PBEsol gives monoclinic Sc$_6$GaN$_7$ (space group C2/m, No. 12) a volume per atom of 10.9 Å3/atom.
r²SCAN+D4 gives cubic elemental selenium (space group Pm$\bar{3}$m, No. 221) a volume per atom of 21.9 Å3/atom. As measured, Se (P21/c) has a volume of 30.13 Å³/atom (diffraction).
PBE+D3(BJ) gives monoclinic InGa$_3$As$_4$ (space group Cm, No. 8) (ε$_{biax}$ = -0.8% in the (100) plane) a volume per atom of 24.5 Å3/atom.
LDA predicts that hexagonal magnesium telluride (space group P6$_3$/mmc, No. 194) (external pressure of 8 GPa) has a volume per atom of 26.4 Å3/atom. In the lab, MgTe (P63mc) at ambient pressure shows a volume of 32.42 Å³/atom (diffraction).
PBE gives cubic TiSi$_3$Ge$_4$ (space group P$\bar{4}$3m, No. 215) a volume per atom of 23.2 Å3/atom.
MACE-MPA-0+D3(BJ) (machine-learned potential) predicts that trigonal Al$_2$PAs (space group P3m1, No. 156) has a volume per atom of 21.4 Å3/atom.
MACE-MPA-0 (machine-learned potential) gives tetragonal lead(II) titanate (external pressure of 10 GPa) a volume per atom of 12.1 Å3/atom. In the lab, PbTiO3 (P4mm) at ambient pressure shows a volume of 12.68 Å³/atom (298 K, diffraction).
PBE gives cubic Ta$_3$Ni$_3$B (space group Fd$\bar{3}$m, No. 227) a volume per atom of 13.4 Å3/atom.
PBEsol predicts that orthorhombic InAgO (space group Cmme, No. 67) (external pressure of 6 GPa) has a volume per atom of 16.3 Å3/atom.
PET-OMat-S+D3(BJ) (machine-learned potential) gives tetragonal Al$_4$P$_3$As (space group P$\bar{4}$m2, No. 115) (ε$_{biax}$ = +1.5% in the (001) plane) a volume per atom of 21.1 Å3/atom.
revPBE+D3 predicts that rhombohedral MgZnO$_2$ (space group R3m, No. 160) (ε$_{biax}$ = +1.2% in the (0001) plane) has a volume per atom of 12.6 Å3/atom.
PBE gives quaternary Heusler VMnCoAl (space group F-43m) a volume per atom of 11.8 Å3/atom.
PBEsol predicts that tetragonal Cr$_2$CN (space group P4/mmm, No. 123) (external pressure of 8 GPa) has a volume per atom of 8.1 Å3/atom.
SevenNet-0 (machine-learned potential) predicts that monoclinic W$_6$C$_5$ (space group C2/m, No. 12) has a volume per atom of 11.2 Å3/atom.
PBEsol predicts that Mg4Ga2O7 (space group P63/mmc) (at 8 GPa) has a volume per atom of 10.7 Å3/atom.
PBE+D3(BJ) predicts that trigonal ZrWSe$_3$Te (space group P3m1, No. 156) has a volume per atom of 22.6 Å3/atom.
PBEsol predicts that cubic barium zirconium oxide (space group Pm$\bar{3}$m, No. 221) (initial space group Amm2) has a volume per atom of 14.6 Å3/atom. When it is measured, the volume is 14.73 Å³/atom (diffraction).
PBEsol+D3 predicts that hexagonal aluminium nitride (space group P6$_3$/mmc, No. 194) has a volume per atom of 8.4 Å3/atom. As measured, AlN (P63mc) has a volume of 10.43 Å³/atom (diffraction).
PBE gives Ta3NbO10 (space group Pm) (+1.5% uniaxial strain along [001]) a volume per atom of 14.2 Å3/atom.
MACE-MPA-0 (machine-learned potential) predicts that B20 RuGe (space group P2$_1$3, No. 198) has a volume per atom of 14.6 Å3/atom.
MACE-MPA-0 (machine-learned potential) predicts that rhombohedral Bi$_2$FeAlO$_6$ (space group R3, No. 146) (ε$_{biax}$ = +1.6% in the (11$\bar{2}$0) plane) has a volume per atom of 12.6 Å3/atom.
PBE predicts that trigonal AuCuSnBi (space group P3m1, No. 156) has a volume per atom of 23.0 Å3/atom.
MACE-MPA-0 (machine-learned potential) predicts that monoclinic Ti$_3$VO$_8$ (space group Cm, No. 8) (ε$_{biax}$ = +0.5% in the (001) plane) has a volume per atom of 11.8 Å3/atom.
PBEsol predicts that rhombohedral In$_2$GaAlO$_6$ (space group R3, No. 146) has a volume per atom of 10.9 Å3/atom.